- Fe2NiB3 (iron nickel boride) in #63, (001) in-plane biaxial strain of -1.5%: GGA-PBE DOS within ~0.4 eV of E_F 0.521 states/eV per atom, spin polarization around the Fermi energy -17.38 %, largest atomic spin magnetic moment 0.627 μ_B, strain energy 4.132 meV per atom, average of the two in-plane principal stresses (tension taken as positive) -6.013 GPa
- GeSi5N8 in #82: HSE06@PBE calculated bandgap energy 5.2 eV
- c-boron nitride: GW (G₀W₀@PBE) calculated bandgap energy 6.1 eV [measured: band gap = 6.0 eV (cubic)]
- boron arsenide in #42: r2SCAN+rVV10 cell volume per atom 19 Å3/atom [measured: BAs (F-43m): volume = 13.63 Å³/atom (diffraction)]
- selenium in #152, uniaxially strained by -1% along [11-20]: PBE+D3(BJ) electron effective mass 0.09 m_0
- Sr2ZrHfO6 in Amm2, at 4 GPa: GW (G₀W₀@PBE) calculated bandgap energy 5.1 eV
- In3PAs2 in #25, (001) in-plane biaxial strain of -2%: HSE calculated bandgap energy 0.7 eV [measured: unstrained In3PAs2 (alloy, F-43m): band gap = 0.7 eV (0 K, transmission edge and photoluminescence)]
- M'-type gadolinium tantalate: HSE net spin moment 1.2 Bohr magnetons per atom [measured: GdTaO4 (C2/c): saturation moment per atom = 1.147 μB (powder, saturating magnetisation at 2 K and 9 T)]
- bulk Janus 3R-MoSSe: GW (G₀W₀@PBE) calculated minimum direct energy gap 2.150 eV
- LaCo2As2 (lanthanum cobalt arsenide) in #139: GGA-PBEsol cell parameter a 4.027 angstrom, lattice constant c 10.23 angstrom, ρ_calc 8.141 g/cm3, mean nearest-neighbour (NN) spacing 2.491 angstrom, smallest first-neighbour distance of arsenic 2.320 angstrom, d_max from As to its first coordination shell 2.320 angstrom [measured: a = 4.054 Å (295 K, powder X-ray diffraction)]
- LiAgGa2S4 (lithium silver gallium sulfide) in #121, +2.4% (001) biaxial strain, out-of-plane dimension fixed: PET-OMat-S+D3(BJ) (machine-learned potential) strain energy 9.174 meV per atom, average of the two in-plane principal stresses (tension taken as positive) 2.896 GPa
- ScInAlN3 in P3m1: GGA-PBE cell volume per atom 11 Å3/atom
- In2NAs in R3m, +2% uniaxial strain along [0001]: r²SCAN mean transverse normal strain -0.551 %
- cadmium chloride in #166, (0001) in-plane biaxial strain of +1.5%: HSE06@PBE calculated bandgap energy 4.6 eV [measured: unstrained CdCl2 (R-3m): band gap = 6.4 eV (single crystal, near-normal-incidence reflectance)]
- InGaP2 (indium gallium phosphide) in #160, constrained to the InGaAs2 lattice: PET-OMAD-S (machine-learned potential) wavenumber of the lowest-lying optical phonon at the Brillouin zone centre (negative if imaginary) 66.72 1/cm
- zinc blende ZnS in #216: Stillinger-Weber (force field) bulk modulus 79 GPa [measured: bulk modulus = 77.6 GPa (zincblende)]
- Li2TaNbS6 (lithium tantalum niobium sulfide) in #146: MACE-MPA-0 (machine-learned potential) cell volume per atom 20 Å3/atom
- Sr6SiGeO2 in Pmma: HSE03 calculated minimum direct energy gap 0.535 eV
- MgZnO2 (magnesium zinc oxide) in #156, uniaxially strained by +3% along [0001]: GGA-PBEsol mean transverse normal strain -0.902 %
- MgGeN2 in P3m1, +3% uniaxial strain along [0001]: r²SCAN strain energy 8.615 meV per atom, uniaxial normal stress (compression negative) 7.771 GPa
- C54-titanium disilicide, uniaxially strained by +3% along [001]: GGA-PBE (remark: doubtful) strain energy 14.15 meV per atom
- Ni2RhAl3 intermetallic in #123: r²SCAN cell volume per atom 12 Å3/atom
- Co2PdPtCu4 intermetallic in #99, under 10 GPa: GGA-PBEsol calculated bandgap energy 0.0 eV
- TiPt2NiSi4 (titanium platinum nickel silicide) in #6: BLYP DOS within ~0.2 eV of E_F 0.553 states/eV per atom